HSE06 hybrid DFT run on Sr3Pb3N2Bi2 [P-3m1, #164] (remark: doubtful: the gap is so narrow that the bands may be crossed or inverted) finished: calculated smallest direct gap = 0.101 eV
HISS+SOC run on Ga3In4As6Sb [R3m, #160] (remark: doubtful: the gap is so narrow that the bands may be crossed or inverted) finished: calculated smallest direct gap = 0.137 eV
r²SCAN+rVV10 run on Sn2Pt2S3Se5 [Pm], on the lattice of Ti2Pt2S3Se5 finished: calculated smallest direct gap = 0.768 eV
HSE06 hybrid DFT run on NbLiSe3 [R-3, #148] finished: calculated smallest direct gap = 1.427 eV
HSE06 hybrid DFT run on Ge6S3Se2Te [Cm, #8], +1.2% biaxial strain in the (001) plane finished: calculated smallest direct gap = 0.423 eV
r²SCANh run on Zr2N2Te [Immm, #71], +3% biaxial strain in the (001) plane finished: calculated smallest direct gap = 1.266 eV, median energy of the optical transitions = 4.776 eV
HSE06+D3 run on ethenetetracarbonitrile [P21/c, #14], at 8 GPa finished: calculated smallest direct gap = 2.457 eV
optB88-vdW run on C28H20N2O2S2 [P21/c, #14], at 1.5 GPa finished: calculated smallest direct gap = 1.267 eV
r²SCANh run on LiCs2NF6 [Fm-3m, #225], at 6 GPa finished: calculated smallest direct gap = 4.192 eV
HSE03 run on ordered AlP0.8Sb0.2 [R3m, #160], +1.5% uniaxial strain along [0001], other dimensions held finished: calculated smallest direct gap = 1.283 eV
HSE06 hybrid DFT run on Lu2Si2Se7 [C2/m, #12] finished: calculated smallest direct gap = 1.977 eV
HSE06+D3 run on C6H5NO3 [P21/m, #11], at 1 GPa finished: calculated smallest direct gap = 3.978 eV, hole mass (harmonic mean over directions) = 2.033 m_e
r2SCAN meta-GGA run on In2AlN3 [Cm] finished: calculated smallest direct gap = 0.951 eV
HSE06+D3 run on C10H8N2 [P21/c, #14], at 3 GPa finished: calculated smallest direct gap = 3.915 eV, hole mass (harmonic mean over directions) = 2.509 m_e
HSE06 hybrid DFT run on HgAgCuSiSe2Te2 [C2, #5] finished: calculated smallest direct gap = 0.817 eV
HSE06+D3(BJ) run on Ge3H10Cl2N2O4 [P-1, #2] finished: calculated smallest direct gap = 5.752 eV
evGW0@r²SCAN run on elemental chlorine [Cmce, #64] finished: calculated smallest direct gap = 5.890 eV
HSE06 hybrid DFT run on Gd2S3-type yttrium sesquioxide, +0.8% biaxial strain in the (001) plane finished: calculated smallest direct gap = 4.283 eV [observed: unstrained Y2O3 (bixbyite, Ia-3): band gap 5.5 eV]
GW (G0W0 from r²SCAN) run on cotunnite-type plumbous bromide [Pnma, #62] finished: calculated smallest direct gap = 4.412 eV [observed: optical gap 3.93 eV (8 K, two-photon excitation spectroscopy)]
GW (G0W0 from PBE) run on ordered W0.5Mo0.5O3, two-dimensional crystal, +1.6% biaxial strain in its plane finished: calculated smallest direct gap = 4.907 eV
N12-SX run on Cu2HgSnS4 [I-42m] finished: calculated smallest direct gap = 0.739 eV [observed: band gap 0.9 eV (powder, diffuse reflectance)]
HSE06+D3(BJ) run on BiSnTe3 [P-31m, #162] finished: calculated smallest direct gap = 0.461 eV
vdW-DF-C09 run on Zn2PbMg2Te5 [R3m, #160] finished: calculated smallest direct gap = 1.386 eV
r2SCAN meta-GGA run on Mg3BeS2Se2 [R3m, #160] finished: calculated smallest direct gap = 3.181 eV
PBEsol+D3 run on C4H9N7 [P21/m, #11] finished: calculated smallest direct gap = 5.029 eV
DFT-LDA run on C6H4F8N2O6 [P-1] finished: calculated smallest direct gap = 4.312 eV
r²SCAN+rVV10 run on Zn2MgCl6 [C2/m, #12], -2.25% biaxial strain in the (001) plane, other dimensions held finished: calculated smallest direct gap = 5.285 eV
HSE06 hybrid DFT run on Ba2GaNbO6 [P4/mmm] finished: calculated smallest direct gap = 2.556 eV
DD-r²SCANH run on ZrTiGe2O8 [I-4] finished: calculated smallest direct gap = 4.957 eV
GW (G0W0 from PBE) run on TlKCl4 [I41/a, #88], +4.5% biaxial strain in the (100) plane finished: calculated smallest direct gap = 4.940 eV
r²SCAN+D3(BJ) run on Mo3Se4Te2 [P3m1, #156] finished: calculated smallest direct gap = 0.669 eV
DD-RSH-CAM run on SnThSe3 [P21/m, #11] finished: calculated smallest direct gap = 1.341 eV